Simulation summary

Formula  Symmetry  Case  Method  Remark  Result  experiment
Pt₃S₄TeSe  #8  -  r2SCAN+rVV10  doubtful: the gap is so narrow that the bands may be inverted  hole mass (harmonic mean over directions) 0.342 m_e  -
Rb₂SBr₄  #139  -  PET-OMat-S (machine-learned potential)  -  bulk modulus 8 GPa  -
defect chalcopyrite manganese selenogallate  -  -2.4% biaxial strain in the (001) plane  mBJ  -  largest spin moment on one atom 4.233 μB  unstrained MnGa2Se4 (I-4): ordered moment 4.8 μB (for Mn, neutron powder diffraction at 4.2 and 3 K)
Ca2Ga3Al  Cm  -  DFT-LDA  -  density of states within about 0.2 eV of the Fermi level 0.339 states/eV per atom  -
Y₂C₃N₆  #12  -4.5% biaxial strain in the (001) plane  DFT (PBEsol)  -  energy relative to the unstrained cell 29.03 meV/atom; mean in-plane stress, positive in tension -8.901 GPa  -
RuCo₂Ag  #156  at 3 GPa  PBEsol+SOC  -  calculated band gap 0.00 eV  -
LaYAg₂  #225  -  DFT (PBEsol)  without LO-TO splitting  highest zone-center phonon 124 cm-1  -
SbAsO₄  #109  on the lattice of RuAsO4  r2SCAN meta-GGA  without LO-TO splitting  highest zone-center phonon 979 cm-1  -
Sr₂YLaIr  #123  -  PET-MAD-S 1.6 (machine-learned potential)  -  shear modulus (Hill average) 14.35 GPa; Young's modulus (Hill average) 37.72 GPa; elastic constant C11 59.43 GPa; elastic constant C12 5.85 GPa; elastic constant C13 29.26 GPa; elastic constant C33 70.48 GPa  -
MnFePt  #44  -  DFT (PBEsol)  not the ground state  bulk modulus 120 GPa  -
Mg₆Te₅S  #157  -  DFT (PBEsol)  -  longitudinal speed of sound in a polycrystal 3.916 km/s; transverse speed of sound in a polycrystal 1.827 km/s; elastic Debye temperature 194.4 K  -
VGaFe₂  #123  -  r2SCAN meta-GGA  -  density 8.451 g/cm³; mean distance to the nearest neighbour 2.457 Å; lattice constant a 3.969 Å; lattice constant c 2.898 Å; mean distance from the Fe site to its 8 nearest neighbours 2.457 Å  -
Cs₂RbTlCl₄  #139  +1% uniaxial strain along [001]  PET-OMAD-S (machine-learned potential)  -  energy relative to the unstrained cell 0.395 meV/atom; uniaxial stress, positive in tension 0.335 GPa  -
Hf₂TiS₂Se₄  #156  -4.5% biaxial strain in the (0001) plane  r2SCAN+rVV10  -  density of states within about 0.2 eV of the Fermi level 0.157 states/eV per atom  -
ordered ZnS₀.₄Se₀.₆  #160  -  r2SCAN meta-GGA  doubtful  lattice thermal conductivity along the c axis at 300 K 11.06 W/(m K)  -
ordered MoGe₀.₅Si₁.₅  #99  -  HSE06 hybrid DFT  without LO-TO splitting  highest zone-center phonon 448 cm-1  -
high-pressure δ-divanadium pentoxide  -  -  HSE06 hybrid DFT  -  calculated band gap 2.63 eV  V2O5 (Pmmn): band gap 2.24 eV (single crystal, semiconducting state)
HfMo5Ga2  P-4m2  -  DFT (PBEsol)  -  lowest optical phonon at the zone centre (negative if imaginary) 106.9 cm⁻¹  -
Tl₂VF₆  #225  +1.6% uniaxial strain along [111]  DFT (PBEsol)  -  spin polarisation near the Fermi level 100 %; largest spin moment on one atom 0.832 μB; energy relative to the unstrained cell 0.222 meV/atom; uniaxial stress, positive in tension 0.256 GPa  -
CdMgSSe  #8  -  PET-OMat-S (machine-learned potential)  -  bulk modulus 48 GPa  -
Hf2CrN  Immm  -  DFT-LDA  -  calculated band gap 0.00 eV  -
Al₂B  #166  -  BLYP  -  density of states within about 0.2 eV of the Fermi level 0.281 states/eV per atom  -
Zr₂NbC₃  #139  -  DFT (PBEsol)  -  resistivity times mean free path, ρλ (along c) 12.10 10⁻¹⁶ Ω m²  -
Au3Ag2  I4/mmm  -  r2SCAN meta-GGA  doubtful  density of states within about 0.2 eV of the Fermi level 0.222 states/eV per atom  -
ZrNb  #221  -  DFT (PBEsol)  -  bulk modulus 129 GPa  -
BaSrCa₂O₂Se₂  #156  on the lattice of BaSrCa2O2S2  HSE06 hybrid DFT  -  lowest optical phonon at the zone centre (negative if imaginary) 50.20 cm⁻¹  -
MoAl  Pmma  -  r2SCAN meta-GGA  -  density 6.734 g/cm³; mean distance to the nearest neighbour 2.698 Å; lattice constant a 4.533 Å; lattice constant b 2.717 Å; lattice constant c 4.922 Å; mean distance from the Al site to its 12 nearest neighbours 2.782 Å  -
SrCaNb2N2O4  I4mm  -  DFT-LDA  -  mean electronic relative permittivity 5.324; long-wavelength refractive index (mean over directions) 2.308; birefringence (extraordinary less ordinary index) 0.054  -
Cs2TiI6  Fm-3m  -  DFT (PBEsol)  -  calculated smallest direct gap 0.785 eV  -
MgHgZn2Te4  Cm  -  BEEF-vdW  -  volume 33.3 Å³/atom  -
NaTi₂BiO₆  #146  -  SevenNet-0 (machine-learned potential)  -  highest zone-centre vibration of the computed cell 756.0 cm⁻¹  -
Ta₅W  #2  -  PET-OMat-S (machine-learned potential)  -  highest zone-centre vibration of the computed cell 159.1 cm⁻¹  -